DFT results

We ran r2SCAN meta-GGA on Fr$_{2}$Se$_{2}$S (Cmc2$_{1}$) (remark: doubtful) and found that its m$_{h}$* (harmonic average over directions) is 3.982 m_0.
We ran DFT (PBEsol) on LaNiGa (C2/m) and found that its ρ(300 K) is 38.1 micro-ohm cm.
When Sn$_{5}$SSe$_{2}$Te$_{2}$ (R3m) is calculated with HSE06 hybrid DFT (remark: doubtful: the cells may differ in a second way, such as a distortion that only some of them made, so their differences needn't come from the stated change), the computed direct band gap is 0.326 eV.
When zinc-blende mercury(II) telluride (-1% uniaxial strain along [111]) is calculated with SG4 (remark: without LO-TO splitting), the highest phonon wavenumber at q = 0 (without LO–TO splitting) is 111 1/cm. Experiment gives HgTe (zinc blende, F-43m) a highest zone-centre phonon of 116 cm⁻¹ (film, 1.5 K, resonant Raman scattering).
We ran r2SCAN meta-GGA on NaLa2TaS4O2 (P1) (remark: doubtful) and found that its electron band mass is 1.02 m_0.
We ran DFT (PBEsol) on SrTiSi2O7 (Cmcm) (+1.5% uniaxial strain along [001]) and found that its computed E$_{gap}$ is 3.78 eV.
When Ge2STe (R3m) (at 2 GPa) is calculated with DFT-LDA (remark: without LO-TO splitting), the highest phonon wavenumber at q = 0 (without LO–TO splitting) is 205 1/cm.
We ran PET-OMAD-S (machine-learned potential) on Hf$_{2}$PdAg$_{3}$ (P4mm) and found that its elastic constant C$_{44}$ is 63.86 GPa and its isotropic Poisson ratio (VRH) is 0.393.
When TiHf$_{3}$B$_{4}$ (Pmm2) is calculated with r2SCAN+SOC, the average DOS within approximately ±0.2 eV of the Fermi level is 0.489 states/eV per atom.
We ran rev-vdW-DF2 on 2H-molybdenum(IV) telluride (at 1 GPa) and found that its V/N is 25.0 A^3/atom. In experiments on MoTe2 (P63/mmc) at ambient pressure, the volume is 24.96 Å³/atom (diffraction).
When W$_{2}$Nb (Cmmm) (on the lattice of W2Re) is calculated with HSE06 hybrid DFT, the computed E$_{gap}$ is 0.00 eV.
When Ti$_{3}$GaC (Cmcm) (-0.8% uniaxial strain along [001]) is calculated with MACE-MPA-0 (machine-learned potential), the total energy per atom referenced to zero strain is 0.499 meV atom⁻¹ and the uniaxial tensile stress (negative in compression) is -1.421 GPa.
We ran r2SCAN meta-GGA on Ga$_{2}$SnS (I-42d) and found that its m$_{h}$* (harmonic average over directions) is 0.126 m_0 and its max. Γ phonon freq. (computed cell) is 257.3 1/cm.
When Sc$_{2}$InS (R3m) is calculated with HSE06 hybrid DFT, the average DOS within approximately ±0.2 eV of the Fermi level is 0.377 states/eV per atom.
When MoNi$_{2}$ (Fd-3m) is calculated with OFR2, the average DOS within approximately ±0.2 eV of the Fermi level is 1.254 states/eV per atom.
We ran DFT (PBEsol) on Sn$_{5}$S$_{2}$Se$_{2}$Te (R3m) (remark: doubtful: differences from other cells or methods may come from unequal k-meshes, smearings or other settings) and found that its minimum optical phonon frequency ω$_{min}$ at the Γ point (imaginary modes negative) is 21.62 1/cm.